Crystal & Symmetry & System & Functional & Remark & Result & experiment \\
\hline
(11-20)-oriented rhombohedral AlGaPSb surface & R3m, No. 160 & 6.2 Å film & PBE+D3 & - & EA 4.87 eV & - \\
CuPt-ordered Ga2AsSb & R3m & (11-20) surface, 8.5 Å film & PBE+D3 & - & theoretical direct band gap 0.832 eV & bulk GaAs0.5Sb0.5 (alloy, F-43m): band gap = 0.81 eV \\
orthorhombic ZnMg₃S₂Te₂ & Cmm2, No. 35 & Se at the S position, 1 in 8 & PBEsol & - & unit-cell edge length a 8.428 Å; unit-cell parameter b 8.540 Å; lattice parameter c 5.921 Å; ⟨d⟩ from the doped site to its 4 NNs 2.574 Å; relative variation of the volume per atom 0.939 % & - \\
(11-20)-oriented trigonal Ta₂HfO₆ surface & P-3m1, No. 164 & 5.4 Å film & PBEsol & - & VBM depth below vacuum 3.25 eV & - \\
Fe2P-type Pd₂Ge & - & - & PBE & - & density of states within about 0.4 eV of the Fermi energy 0.237 states/eV per atom & - \\
hexagonal SnGe₃ & P6₃mc, No. 186 & P at the Ge position (next to 3 Ge and 1 Sn), 1 in 24 & PBE+D3(BJ) & doubtful: it includes the strain energy of another functional's geometry & ΔE_sub 0.50 eV & - \\
hexagonal Mg₄AsBr₃Cl₂ & P-62m, No. 189 & - & r2SCAN & - & G_Hill 12.06 GPa; E_VRH 32.39 GPa; elastic stiffness coefficient c11 47.92 GPa; elastic stiffness coefficient c12 38.14 GPa; elastic stiffness coefficient c13 14.36 GPa; elastic stiffness coefficient c33 80.32 GPa & - \\
(11-20)-oriented trigonal Ga₂PAs surface & P3m1, No. 156 & 5.9 Å film & LDA & - & VBM depth below vacuum 5.58 eV & - \\
rhombohedral TiSSe & R3m, No. 160 & two-dimensional (2D) nanosheet, 2 layers & PW91 & doubtful: the smearing may have much effect on the result & VBM depth below vacuum 6.25 eV & - \\
(001)-oriented bcc Mo surface & - & 9.5 Å film & LDA & - & theoretical VBM–CBM gap 0.00 eV & bulk Mo (Im-3m): band gap = 0 eV (a metal, no gap) \\
rhombohedral NbZrC₂ & R-3m, No. 166 & neutral Nb-on-Zr antisite, 28-atom cell & PBEsol & - & density of states within about 0.4 eV of the Fermi energy 0.316 states/eV per atom & - \\
(10-10)-oriented alpha-NaS surface & P-62m, No. 189 & 17.6 Å film & PBEsol & - & EA 3.45 eV & - \\
tetragonal HfO₂ & P4₂/nmc, No. 137 & Nb at the Hf position, under -2% of biaxial strain in the (001) plane, 1 in 8 & PBEsol & doubtful & maximum local spin moment 0.453 μ_B & - \\
(11-20)-oriented rhombohedral Ga₂AsBi surface & R3m, No. 160 & 6.4 Å film & PBEsol & - & surface energy γ 0.48 J/m² & - \\
(001)-oriented orthorhombic WGeSi surface & Cmcm, No. 63 & 11.6 Å film & r2SCAN & - & density of states within about 0.2 eV of the Fermi energy 0.559 states/eV per atom & - \\
Sc3Ta3Al2N2 & Amm2 & Zn substituting for Al (11-fold site), 1 in 6 & PBEsol & - & unit-cell edge length a 8.611 Å; unit-cell parameter b 3.236 Å; lattice parameter c 10.98 Å; ⟨d⟩ from the doped site to its 11 NNs 2.940 Å; relative variation of the volume per atom -0.421 % & - \\
hexagonal GaTi₂ & P6₃/mmc, No. 194 & neutral missing Ti atom (14-fold site), 36-atom cell & LDA & - & density of states within about 0.4 eV of the Fermi energy 1.036 states/eV per atom & - \\
monoclinic Ga₃Se₂S & Cm, No. 8 & two-dimensional (2D) nanosheet, 1 layer & PBEsol+D3(BJ) & doubtful & VBM depth below vacuum 6.07 eV & - \\
orthorhombic Au₂LiKS₂ & Amm2, No. 38 & - & HSE06 & - & theoretical VBM–CBM gap 2.80 eV & - \\
Al2AsP & Cm & - & PBEsol & - & cell volume per atom 21.6 A^3/atom & - \\
tetragonal Al₅CuMoW & P4/mmm, No. 123 & neutral Cu-on-Mo antisite, 32-atom cell, from the pure elements & r2SCAN & doubtful: it includes the strain energy of another functional's geometry & E_f 1.52 eV & - \\
rhombohedral Ti₂NiMnO₆ & R3, No. 146 & - & PBE & - & unit-cell edge length a 5.096 Å; lattice parameter c 14.08 Å & - \\
orthorhombic TiHfGe₂O₈ & Immm, No. 71 & - & LDA & - & theoretical VBM–CBM gap 1.48 eV & - \\
(11-20)-oriented trigonal VNbC surface & P3m1, No. 156 & 6.0 Å film & PET-OMat-S (machine-learned potential) & - & surface energy γ 2.94 J/m² & - \\
trigonal NbTa₂C₃ & P-3m1, No. 164 & Sn at the Nb position, 1 in 4 & PBEsol & - & ΔE_sub 5.66 eV & - \\
(110)-oriented tetragonal TiS₂ surface & I-42d, No. 122 & 7.6 Å film & PBEsol & - & EA 5.50 eV & - \\
cubic ZnSrBaTeO₆ & F-43m, No. 216 & - & PBEsol+U & - & cell volume per atom 12.7 A^3/atom & - \\
β-K₂CO₃ & C2/c, No. 15 & B at the C position, 8.33% B & r2SCAN & - & total spin moment m_s of the cell 1 μ_B; maximum local spin moment 0.218 μ_B & - \\
(11-20)-oriented hexagonal Al₂ScP₃ surface & P-6m2, No. 187 & 3.6 Å film & PBE & - & surface energy γ 0.59 J/m² & - \\
TiO₂ & - & (101)-cut slab, about 10 Å thick & PBEsol & - & unit-cell edge length a 4.594 Å; unit-cell parameter b 5.455 Å; average nearest-neighbor distance 1.841 Å; thickness excluding van der Waals radii 8.882 Å & - \\
trigonal In₂AlF₉ & P-3m1, No. 164 & - & PBEsol & - & average ε_∞ 2.059; mean long-wavelength refractive index 1.435; linear birefringence (e-ray index minus o-ray index) 0.000 & - \\
orthorhombic CsCNS & Pnma, No. 62 & Ga at the C position, 1 in 8 & HSE06 & doubtful & theoretical largest spacing between adjacent energy levels near the Fermi level 2.291 eV & - \\